First-principles data

| crystal | symmetry | case | experiment | theory | result |
|---|---|---|---|---|---|
| VS2 | - | sheet | - | PBE+D3(BJ) | lattice constant a 3.141 Å; mean distance to the nearest neighbour 2.349 Å; height between the outermost atoms 2.988 Å |
| carbon | - | 2D slab, bilayer, parallel stacking, C above a hollow site | - | r2SCAN+rVV10 | lattice constant a 2.457 Å; mean distance to the nearest neighbour 1.419 Å; height between the outermost atoms 3.373 Å; spacing of the two layers' centres 3.373 Å |
| TiSe2 | - | sheet, two layers, turned 180°, Se over Se | - | PBE+D3(BJ) | lattice constant a 3.443 Å; mean distance to the nearest neighbour 2.565 Å; height between the outermost atoms 9.977 Å; spacing of the two layers' centres 6.725 Å |
| germanium(II) selenide | - | 2D slab | - | rev-vdW-DF2 | lattice constant a 3.636 Å; mean distance to the nearest neighbour 2.547 Å; height between the outermost atoms 1.442 Å |
| ordered GaSe0.5S0.5 | - | 2D slab, parallel bilayer, S-on-Se stacking | - | PBE+D3(BJ) | lattice constant a 3.676 Å; mean distance to the nearest neighbour 2.409 Å; height between the outermost atoms 13.17 Å; spacing of the two layers' centres 8.447 Å |
| tungsten(IV) sulfide | - | 2D slab, 180°-twisted bilayer, S-on-S stacking | - | r2SCAN+rVV10 | lattice constant a 3.172 Å; mean distance to the nearest neighbour 2.408 Å; height between the outermost atoms 9.951 Å; spacing of the two layers' centres 6.824 Å |
| TiSSe | - | 2D slab, 180°-twisted bilayer, Se-on-Se stacking | - | PBE+D3(BJ) | lattice constant a 3.420 Å; mean distance to the nearest neighbour 2.453 Å; height between the outermost atoms 8.893 Å; spacing of the two layers' centres 5.893 Å |
| Mg2AuAgZn2 | P-6m2, No. 187 | - | - | PBE | lattice constant a 4.531 Å; lattice constant c 5.956 Å; density 7.593 g/cm³; mean distance to the nearest neighbour 2.729 Å; mean distance from Zn to its 11 nearest neighbours 2.897 Å |
| greenockite (cadmium monosulfide) | - | - | a = 4.136, c = 6.714 Å, density 4.82 g/cm³ (hexagonal, 298 K) | PBE | lattice constant a 4.197 Å; lattice constant c 6.828 Å; density 4.607 g/cm³; mean distance to the nearest neighbour 2.565 Å; mean distance from Cd to its 4 nearest neighbours 2.567 Å |
| ordered GeS0.25Se0.5Te0.25 | Pm, No. 6 | - | - | rev-vdW-DF2 | lattice constant a 4.463 Å; lattice constant b 3.920 Å; lattice constant c 11.10 Å; density 5.199 g/cm³; mean distance to the nearest neighbour 2.556 Å; β of the conventional cell 90.44 ° |
| SnSSe | - | 2D slab, 180°-twisted bilayer, Se-on-Se stacking | - | PBE+D3(BJ) | lattice constant a 3.744 Å; mean distance to the nearest neighbour 2.639 Å; height between the outermost atoms 8.979 Å; spacing of the two layers' centres 5.902 Å |
| MoGeSi | I4mm, No. 107 | - | - | PBEsol | lattice constant a 3.245 Å; lattice constant c 8.010 Å; density 7.742 g/cm³; mean distance to the nearest neighbour 2.618 Å; mean distance from Mo to its 10 nearest neighbours 2.653 Å |
| Al2SeS | - | sheet, two layers, parallel, Se over Al | - | PBE+D3(BJ) | lattice constant a 3.639 Å; mean distance to the nearest neighbour 2.385 Å; height between the outermost atoms 12.85 Å; spacing of the two layers' centres 8.024 Å |
| HgZnSeTe | P3m1 | - | - | PBEsol | lattice constant a 4.309 Å; lattice constant c 7.060 Å; density 6.911 g/cm³; mean distance to the nearest neighbour 2.546 Å; mean distance from Se to its 4 nearest neighbours 2.611 Å |
| B2CTe | - | 2D slab, 180°-twisted bilayer, B-on-B stacking | - | rev-vdW-DF2 | lattice constant a 3.072 Å; mean distance to the nearest neighbour 1.794 Å; height between the outermost atoms 9.333 Å; spacing of the two layers' centres 6.258 Å |
| gallium monotelluride | - | 2D slab, parallel bilayer, Te-on-Ga stacking | - | PBE+D3(BJ) | lattice constant a 4.079 Å; mean distance to the nearest neighbour 2.561 Å; height between the outermost atoms 13.29 Å; spacing of the two layers' centres 8.286 Å |
| PtNiSe2 | - | 2D slab | - | PBE+D3(BJ) | lattice constant a 3.635 Å; mean distance to the nearest neighbour 2.371 Å; height between the outermost atoms 3.692 Å |
| In2Te3 | - | sheet, two layers, turned 180°, Te over Te | - | PBE+D3(BJ) | lattice constant a 4.192 Å; mean distance to the nearest neighbour 2.922 Å; height between the outermost atoms 17.95 Å; spacing of the two layers' centres 10.90 Å |
| GeSb2Se4 | - | sheet, two layers, parallel, Se over a deeper Se | - | rev-vdW-DF2 | lattice constant a 4.004 Å; mean distance to the nearest neighbour 2.788 Å; height between the outermost atoms 23.57 Å; spacing of the two layers' centres 13.11 Å |
| Zn2PI | R3m | - | - | PBEsol | lattice constant a 4.030 Å; lattice constant c 21.43 Å; density 4.772 g/cm³; mean distance to the nearest neighbour 2.393 Å; mean distance from Zn to its nearest neighbour 2.288 Å |
| CoNiSi2 | Pmm2, No. 25 | - | - | PBEsol | lattice constant a 2.853 Å; lattice constant b 3.304 Å; lattice constant c 4.704 Å; density 6.509 g/cm³; mean distance to the nearest neighbour 2.337 Å; mean distance from Ni to its 6 nearest neighbours 2.345 Å |
| TiCrN2 | P4/mmm, No. 123 | - | - | PBE | lattice constant a 2.976 Å; lattice constant c 4.181 Å; density 5.734 g/cm³; mean distance to the nearest neighbour 2.091 Å; mean distance from Ti to its 6 nearest neighbours 2.100 Å |
| yttrium orthoniobate | I-4m2, No. 119 | - | YNbO4 (C2/c): density 5.52 g/cm³ | PBE | lattice constant a 4.023 Å; lattice constant c 11.08 Å; density 4.554 g/cm³; mean distance to the nearest neighbour 2.024 Å; mean distance from Nb to its 6 nearest neighbours 2.011 Å |
| dithallium oxide | - | 2D slab, parallel-stacked bilayer, Tl on top of Tl | - | r2SCAN | lattice constant a 3.523 Å; mean distance to the nearest neighbour 2.540 Å; height between the outermost atoms 10.31 Å; spacing of the two layers' centres 7.274 Å |
| WRuIr2 | Pmm2, No. 25 | - | - | PBEsol | lattice constant a 2.739 Å; lattice constant b 4.352 Å; lattice constant c 4.767 Å; density 19.57 g/cm³; mean distance to the nearest neighbour 2.685 Å; mean distance from Ru to its 12 nearest neighbours 2.712 Å |
| A15 Nb3Pt | - | - | a = 5.154 Å (polycrystal, X-ray Debye-Scherrer), density 11.5 g/cm³ | r2SCAN | lattice constant a 5.169 Å; density 11.40 g/cm³; mean distance to the nearest neighbour 2.661 Å; mean distance from Pt to its 12 nearest neighbours 2.889 Å |
| ordered NiSi0.25Ge0.75 | Pm, No. 6 | - | - | PBE | lattice constant a 5.358 Å; lattice constant b 3.437 Å; lattice constant c 5.805 Å; density 7.469 g/cm³; mean distance to the nearest neighbour 2.339 Å; β of the conventional cell 90.02 ° |
| WAs | P63mc | - | - | PBE | lattice constant a 3.023 Å; lattice constant c 8.856 Å; density 12.26 g/cm³; mean distance to the nearest neighbour 2.557 Å; mean distance from W to its 4 nearest neighbours 2.557 Å |
| YIrAl | Imma, No. 74 | - | - | PBEsol | lattice constant a 5.299 Å; lattice constant b 5.616 Å; lattice constant c 7.219 Å; density 9.527 g/cm³; mean distance to the nearest neighbour 2.761 Å; mean distance from Al to its 6 nearest neighbours 2.645 Å |
| GaS | - | sheet, two layers, parallel, S over a hollow | - | PBE+D3(BJ) | lattice constant a 3.606 Å; mean distance to the nearest neighbour 2.356 Å; height between the outermost atoms 12.39 Å; spacing of the two layers' centres 7.727 Å |
| MnCoAs4 | P2/m, No. 10 | - | - | PBEsol | lattice constant a 5.270 Å; lattice constant b 2.867 Å; lattice constant c 5.956 Å; density 7.632 g/cm³; mean distance to the nearest neighbour 2.356 Å; β of the conventional cell 90.07 ° |
| cubic perovskite caesium tin bromide | - | - | a = 5.802 Å (powder X-ray diffraction) | r2SCAN | lattice constant a 5.819 Å; density 4.141 g/cm³; mean distance to the nearest neighbour 3.151 Å; mean distance from Sn to its 6 nearest neighbours 2.909 Å |